DFT results

| Compound | Symmetry | System | Theory | Mean atomic volume [A^3/atom] | experiment |
|---|---|---|---|---|---|
| simple cubic Bi | Pm-3m | - | SevenNet-0 (machine-learned potential) | 35.3 | Bi (R-3m): volume = 35.07 Å³/atom (78 K, diffraction) |
| tetragonal ordered Sc0.5In0.5N | P4/mmm | - | LDA | 11.7 | - |
| cubic AuPtCs2F6 | Fm-3m | - | PW91 | 18.6 | - |
| SrClI | F-43m | - | PBE | 36.9 | - |
| tetragonal CuH2N | I-4 | 2 GPa | PBEsol | 9.4 | - |
| NaCl-type yttrium arsenide | - | - | r2SCAN | 24.7 | volume = 24.21 Å³/atom (diffraction) |
| rutile germanium dioxide | - | +0.5% (001) biaxial strain | PET-MAD-S 1.6 (machine-learned potential) | 9.4 | unstrained GeO2 (P42/mnm): volume = 9.20 Å³/atom (diffraction) |
| trigonal NbTaSc2N4 | P3m1 | ordered P3m1 structure with 30% unlike-atom pairs | PET-OMAD-S (machine-learned potential) | 10.6 | - |